How well do first-principles methods describe L10 VPt?

Lattice constant a. Calculations give 2.685 Å with r²SCAN and 2.671 Å with PBEsol. Experiment gives 2.694 Å (diffraction).

Volume. Calculations give 14.38 Å³/atom with BEEF-vdW, 13.87 Å³/atom with MS2, 13.82 Å³/atom with HSE06, 13.47 Å³/atom with LDA, 14.02 Å³/atom with MEAM (force field), 14.36 Å³/atom with optB88-vdW, 13.78 Å³/atom with PBEsol, 14.27 Å³/atom with PBE, 14.02 Å³/atom with optB86b-vdW, 13.92 Å³/atom with r2SCAN+D3(BJ)-ATM, 14.04 Å³/atom with r²SCAN, 14.41 Å³/atom with optPBE-vdW, 14.31 Å³/atom with SevenNet-l3i5 (machine-learned potential) and 15.4 Å³/atom with vdW-DF2. Experiment gives 14.08 Å³/atom (diffraction).

Lattice constant c. Calculations give 3.861 Å with PBEsol and 3.887 Å with r²SCAN. In the lab it is 3.88 Å (diffraction).